First-principles data

fluorite-type PtAl2 (space group Fm-3m), (111) surface, 10.2 Å film / RPBE / calculated band gap 0.00 eV [measured: bulk PtAl2 (Fm-3m): band gap 0 eV (a metal, no gap)]
cubic ordered Na0.25Li0.75F (space group #221) / HSE06+D3(BJ) / calculated band gap 10.19 eV
monoclinic ordered InTe0.5Se0.5 (space group #12), nanosheet, 1 ML / HSE06@PBE / calculated band gap 1.99 eV
monoclinic CsRb3As4O8 (space group #6) / r²SCAN / calculated band gap 4.25 eV
α-germanium monosulfide, nanosheet, 3-layer-thick film / rVV10 / calculated band gap 1.51 eV [measured: GeS (Pnma): band gap 1.6 eV (nanostructure, 60 layers, absorption edge)]
tetragonal LiPd2BiO4 (space group #129) / r²SCAN / calculated band gap 0.62 eV
alpha-alumina (space group #167), (0001)-oriented surface, 6.6 Å thin film / HSE06@PBE / calculated band gap 6.59 eV [measured: bulk Al2O3 (α (sapphire), R-3c): band gap 8.8 eV]
wurtzite aluminum nitride (space group #186), (10-10)-oriented surface, 10.8 Å thin film / GGA-PBEsol / calculated band gap 2.64 eV [measured: bulk AlN (2H, P63mc): band gap 6.2 eV (direct)]
monoclinic WMoS2Se2 (space group #8), nanosheet, 1 ML / PBE0@PBE / calculated band gap 2.73 eV [measured: WMoS2Se2 (alloy, P63/mmc): optical gap 1.74 eV (nanostructure, UV-Vis absorbance)]
tetragonal KZnBi (space group #129) / GGA-PBEsol / calculated band gap 0.00 eV
γ-aluminum hydride, (100)-oriented surface, 8.1 Å thin film / HSE06@PBE / calculated band gap 3.70 eV [measured: bulk AlH3 (R-3c): optical gap 3.72 eV (powder, UV-vis diffuse reflectance absorption edge)]
AlIn2Ga3P6 (space group Cm) / r²SCAN+rVV10 / calculated band gap 1.65 eV
MgCdS2 (space group P3m1) / r²SCAN+D4 / calculated band gap 2.53 eV
monoclinic Li2ScBiS4 (space group #12) / r²SCANh / calculated band gap 2.39 eV
hexagonal silicon carbide (space group #194) / WC / calculated band gap 0.00 eV [measured: SiC (6H, P63mc): band gap 2.86 eV (298 K, indirect)]
copper(I) sulfide, (001)-oriented slab, slab thickness of about 8 Å / HSE06 / calculated band gap 2.14 eV
SnPbSe2, nanosheet / LDA (remark: doubtful) / calculated band gap 0.72 eV
trigonal ordered Si1.5Sn0.5C (space group #156) / GGA-PBE / calculated band gap 0.00 eV
monoclinic ordered Ge0.5Si0.5O2 (space group #14), (001)-oriented surface, 7.1 Å thin film / vdW-DF-cx / calculated band gap 2.91 eV
orthorhombic K2AuP (space group #63) / WC / calculated band gap 0.82 eV
rock-salt SrO (space group Fm-3m), (001) surface, 7.8 Å film / LAK / calculated band gap 2.64 eV [measured: bulk SrO (Fm-3m): band gap 5.8 eV]
tetragonal ordered Zn0.75Cd0.25Se (space group #121) / HSE06 / calculated band gap 2.14 eV [measured: Zn0.75Cd0.25Se (alloy, F-43m): band gap 2.46 eV (film, 15 K, photoluminescence)]
monoclinic Bi2Sb2STe5 (space group #6), nanosheet, 3-layer-thick film / PBE+D3(BJ) / calculated band gap 0.32 eV
trigonal Sc2GaN3 (space group #164), (10-10)-oriented surface, 10.9 Å thin film / revTPSS / calculated band gap 1.08 eV